First-principles data

When güggenite (Cu2MgO3) is calculated with PBEsol, the formation energy is -1.32 eV/atom. We ran HSE06@PBE on a (111)-oriented surface of diamond (carbon) (12.3 Å thick hydrogen-passivated film) and found that its calculated band gap is 3.38 eV. Experimentally, bulk C (diamond, Fd-3m) has a band gap of 5.5 eV.